Calculated properties

RuBiSe in P21/c by CAM-B3LYP => calculated Eg 3.6 eV
silver indium telluride in P-4m2 by HSE06 hybrid DFT => calculated Eg 0.7 eV [measured: AgInTe2 (I-42d): band gap 1.04 eV]
MgCd3Ge8 in R-3m by mBEEF => calculated Eg 0.0 eV
AgZn2InO4 in I-42m, -3% uniaxial strain along [110] by r2SCANh => calculated Eg 0.9 eV
Pb4GeS3Se2 in I4mm by DFT (PBEsol) => calculated Eg 0.3 eV
K2HgSiSe4 in I-42m, +1.2% uniaxial strain along [001] by HSE06 hybrid DFT => calculated Eg 2.6 eV
NaZr2SbTe2 in R-3m by BEEF-vdW => calculated Eg 0.0 eV
CaBi2HfO6 in R3, (0001) biaxial strain, ε = -2.4% by HSE06 hybrid DFT => calculated Eg 4.3 eV
TiWMoIr in F-43m by r2SCAN meta-GGA => calculated Eg 0.0 eV
Hf2ZrVN4 in Pmm2, constrained to the Hf2ZrTaN4 lattice by HISS => calculated Eg 0.0 eV
GaAsSiTe in P3m1, constrained to the GaAsSiSe lattice by HLE16 => calculated Eg 1.0 eV
silver carbonate in P21/m, under 10 GPa by HSE06 hybrid DFT => calculated Eg 2.1 eV [measured: Ag2CO3 (monoclinic, P21/m) at ambient pressure: band gap 2.5 eV]
PtPdNi2Si2 in P4mm, under uniaxial strain of -1.6% in the [001] direction by DFT (PBEsol) => calculated Eg 0.0 eV
Sc3Al2N5 in R-3m, (0001) biaxial strain, ε = +1% by DFT-LDA => calculated Eg 0.3 eV
BaCa2O3 in Immm by HSE06 hybrid DFT => calculated Eg 3.9 eV
InSiS3 in P-31m, (0001) biaxial strain, ε = -0.5% by DFT-LDA => calculated Eg 1.1 eV
PtTeO4 in I-4 by SCAN => calculated Eg 0.4 eV
AgCaAsO4 in I-4 by HSE06 hybrid DFT => calculated Eg 3.2 eV
CsRbS in P42/mmc by GW (G0W0@HSE06) => calculated Eg 3.5 eV
rhombohedral Al4C3 in R-3m, -1% biaxial strain in the (10-10) plane by HSE06 hybrid DFT => calculated Eg 2.1 eV [measured: unstrained Al4C3 (R-3m): band gap 3.0 eV (approximate value)]
Rb2NaInCl6 in Fm-3m by DFT (PBEsol) => calculated Eg 3.1 eV
Rb2CuAuC4 in Pmmm, under 1.5 GPa by evGW@r2SCAN => calculated Eg 3.5 eV
Lu3RhNi2 in P4/mmm, constrained to the Sc3RhNi2 lattice by HSE06 hybrid DFT => calculated Eg 0.0 eV
Ag2SiS3 in C2/c by DFT (PBEsol) => calculated Eg 0.9 eV